Simulation summary

compound, space group, system, method, result, experimental value
w-boron nitride, -, -, DFT (PBEsol), lattice constant a 2.542 Å; cell length c 4.205 Å; density ρ 3.502 g/cm3; mean distance to the closest neighbouring atom 1.560 Å; shortest N–X distance (X in the first shell) 1.560 Å; longest N–X distance (X = first-shell neighbor) 1.575 Å, "a = 2.55, c = 4.215 Å (wurtzite (B4), X-ray powder diffraction), density 3.48 g/cm³ (wurtzite, 300 K)"
CdHg3Zn2O6, P3m1, at 3 GPa, r2SCAN meta-GGA, lattice constant a 3.370 Å; cell length c 18.10 Å; density ρ 8.778 g/cm3; mean distance to the closest neighbouring atom 2.055 Å; shortest Hg–X distance (X in the first shell) 2.152 Å; longest Hg–X distance (X = first-shell neighbor) 2.262 Å, -
ordered MoS1.5Te0.5, P3m1, uniaxial [0001] strain of -0.75%, PBE+D3(BJ), lattice constant a 3.232 Å; cell length c 12.36 Å; density ρ 6.173 g/cm3; mean distance to the closest neighbouring atom 2.457 Å; shortest S–X distance (X in the first shell) 2.396 Å; longest S–X distance (X = first-shell neighbor) 2.419 Å, -
SmFe9Cd2, P4/mbm, -, DFT (PBE), lattice constant a 8.421 Å; cell length c 5.030 Å, -
beta-H2CdO2, -, -1% (0001) biaxial strain, r2SCAN+D3(BJ), lattice constant a 3.477 Å; cell length c 4.607 Å; density ρ 5.042 g/cm3; mean distance to the closest neighbouring atom 1.235 Å; shortest H–X distance (X in the first shell) 0.967 Å; longest H–X distance (X = first-shell neighbor) 0.967 Å, "unstrained H2CdO2 (CdI2 type, P-3m1): a = 3.48, c = 4.67 Å; unstrained H2CdO2 (P-3m1): density 4.79 g/cm³ (given as specific gravity)"
Mg4SnSiO8, F-43m, -, DFT (PBEsol), lattice constant a 8.355 Å; density ρ 4.236 g/cm3; mean distance to the closest neighbouring atom 1.873 Å; shortest Si–X distance (X in the first shell) 1.698 Å; longest Si–X distance (X = first-shell neighbor) 1.698 Å, -
Zn2Sb, P4/nmm, -, DFT (PBEsol), lattice constant a 4.007 Å; cell length c 6.967 Å; density ρ 7.498 g/cm3; mean distance to the closest neighbouring atom 2.685 Å, -
ordered InP0.4As0.6, R3m, -0.75% (11-20) biaxial strain, DFT (PBEsol), lattice constant a 4.231 Å; cell length c 51.60 Å; density ρ 5.326 g/cm3; mean distance to the closest neighbouring atom 2.571 Å; shortest P–X distance (X in the first shell) 2.539 Å; longest P–X distance (X = first-shell neighbor) 2.575 Å, -
double perovskite Ba2FeMoO6, Fm-3m, at 1.5 GPa, DFT (PBE), lattice constant a 8.102 Å; density ρ 6.525 g/cm3; mean distance to the closest neighbouring atom 2.152 Å; shortest O–X distance (X in the first shell) 1.956 Å; longest O–X distance (X = first-shell neighbor) 2.095 Å; ΔV/V -1.060 %, "Ba2FeMoO6 (double perovskite, Fm-3m) at ambient pressure: a = 8.06 Å"
ordered RbAuI2.5Cl0.5, Cm, -3% (100) biaxial strain, r2SCAN meta-GGA, lattice constant a 13.61 Å; lattice parameter b 7.794 Å; cell length c 8.371 Å; density ρ 5.388 g/cm3; mean distance to the closest neighbouring atom 2.766 Å; shortest Cl–X distance (X in the first shell) 2.357 Å, -
ordered Ge1.5Si1.5N4, P-6, -3% (0001) biaxial strain, DFT (PBEsol), lattice constant a 7.601 Å; cell length c 3.039 Å; density ρ 4.522 g/cm3; mean distance to the closest neighbouring atom 1.741 Å; shortest Si–X distance (X in the first shell) 1.701 Å; longest Si–X distance (X = first-shell neighbor) 1.746 Å, -
La2NiO4, Fmmm, -, r2SCAN meta-GGA, lattice constant a 5.476 Å; lattice parameter b 5.478 Å; cell length c 12.49 Å; density ρ 7.098 g/cm3; mean distance to the closest neighbouring atom 2.129 Å; shortest La–X distance (X in the first shell) 2.336 Å, "density 7.02 g/cm³ (powder, 298 K, from literature cell parameters, X-ray density)"
PtNi5, P2/m, -, DFT (PBE), lattice constant a 4.391 Å; lattice parameter b 2.606 Å; cell length c 6.215 Å; density ρ 11.41 g/cm3; mean distance to the closest neighbouring atom 2.498 Å; cell angle beta (conventional cell) 90.76 degrees, -
manganese silicon nitride, Pna21, +3.6% (001) biaxial strain, DFT (PBEsol), lattice constant a 5.347 Å; lattice parameter b 6.561 Å; cell length c 4.941 Å; density ρ 4.255 g/cm3; mean distance to the closest neighbouring atom 1.839 Å; shortest Mn–X distance (X in the first shell) 2.076 Å, "MnSiN2 (Pna21): a = 5.271, b = 6.521, c = 5.071 Å (diffraction, on the paper's own axes); unstrained MnSiN2 (β-NaFeO2 type, Pna21): density 4.22 g/cm³ (directly measured, not X-ray)"
In5Bi3, I4/mcm, -, DFT-LDA, lattice constant a 8.227 Å; cell length c 12.77 Å; density ρ 9.232 g/cm3; mean distance to the closest neighbouring atom 3.159 Å; shortest Bi–X distance (X in the first shell) 3.123 Å; longest Bi–X distance (X = first-shell neighbor) 3.544 Å, "a = 8.544, c = 12.68 Å (X-ray powder diffraction)"
NbMoS3Se, P3m1, at a pressure of 1.5 GPa, r2SCAN+D3(BJ), lattice constant a 3.267 Å; cell length c 24.25 Å; density ρ 5.393 g/cm3; mean distance to the closest neighbouring atom 2.449 Å; shortest S–X distance (X in the first shell) 2.408 Å; longest S–X distance (X = first-shell neighbor) 2.454 Å, -
rhenium tetraboride, Immm, -, DFT (PBE), lattice constant a 2.994 Å; lattice parameter b 4.948 Å; cell length c 5.682 Å; density ρ 9.052 g/cm3; mean distance to the closest neighbouring atom 1.846 Å; shortest Re–X distance (X in the first shell) 2.182 Å, -
BaLa3As3S, P-6m2, -, DFT (PBEsol), lattice constant a 5.147 Å; cell length c 11.77 Å; density ρ 4.986 g/cm3; mean distance to the closest neighbouring atom 2.935 Å, -
K2AgNiF6, Fm-3m, -, PBE+U, lattice constant a 8.462 Å, -
Ca2Mn2Ni5F18, P-1, -, PBE+U, lattice constant a 6.746 Å; lattice parameter b 7.185 Å; cell length c 7.701 Å, -
Ga3AlN3P, Cm, uniaxial [001] strain of -3%, DFT (PBEsol), lattice constant a 12.25 Å; lattice parameter b 3.365 Å; cell length c 5.575 Å; density ρ 4.962 g/cm3; mean distance to the closest neighbouring atom 1.986 Å; shortest Al–X distance (X in the first shell) 1.925 Å, -
ordered Cd0.5Zn0.5O, P-4m2, +1.2% (001) biaxial strain, DFT (PBEsol), lattice constant a 3.406 Å; cell length c 4.812 Å; density ρ 6.240 g/cm3; mean distance to the closest neighbouring atom 2.040 Å; shortest O–X distance (X in the first shell) 1.989 Å; longest O–X distance (X = first-shell neighbor) 2.191 Å, -
MgSnSTe, P4/mmm, -, DFT (PBE), lattice constant a 4.135 Å; cell length c 6.101 Å; density ρ 4.819 g/cm3; mean distance to the closest neighbouring atom 2.924 Å; shortest Mg–X distance (X in the first shell) 2.924 Å; longest Mg–X distance (X = first-shell neighbor) 3.050 Å, -
Hf2Ti2NbN5, R3m, -0.5% (0001) biaxial strain, DFT (PBE), lattice constant a 3.100 Å; cell length c 38.31 Å; density ρ 9.620 g/cm3; mean distance to the closest neighbouring atom 2.186 Å; shortest Hf–X distance (X in the first shell) 2.208 Å; longest Hf–X distance (X = first-shell neighbor) 2.247 Å, -